First-principles data

Ta$_2$WN$_3$ (P-6); TPSS; volume: 11.4 Å³/atom
PuGe$_3$ (Pm-3m); HISS (remark: not the ground state); volume: 19.2 Å³/atom
C10H6Ga2F4N4 (C2/m), -1.5% uniaxial strain along [001]; r2SCAN+D3(BJ); volume: 11.7 Å³/atom
W2N3 (P63/mmc), at 4.5 GPa; HSE06+D3(BJ); volume: 10.4 Å³/atom
RbK4CuSb2 (R-3m); PBEsol+D3; volume: 34.1 Å³/atom
As$_2$S$_3$ (P-1), +1% isotropic strain within the (001) plane; MACE-MPA-0+D3(BJ) (machine-learned potential); volume: 24.5 Å³/atom [lab value: unstrained As2S3 (P-1): volume 24.42 Å³/atom (diffraction)]
Ta2AuNiCu2In2 (P-4m2); HSE12s+SOC; volume: 15.9 Å³/atom
ZrTaNi$_2$Ge$_4$ (P4mm); BEEF-vdW; volume: 15.8 Å³/atom
BaCuZnAl (R3m); r2SCAN meta-GGA; volume: 24.0 Å³/atom
Ir$_2$I$_5$Br (Cm); r2SCAN+rVV10; volume: 31.8 Å³/atom
FeRh$_4$AgGa$_2$ (P4/mmm); DFT (PBEsol); volume: 13.7 Å³/atom
laitakarite (Bi4Se3) (R-3m), +2.4% uniaxial strain along [0001]; PET-OMat-S+D3(BJ) (machine-learned potential); volume: 30.0 Å³/atom [lab value: unstrained Bi4Se3 (R-3m): volume 30.08 Å³/atom (diffraction)]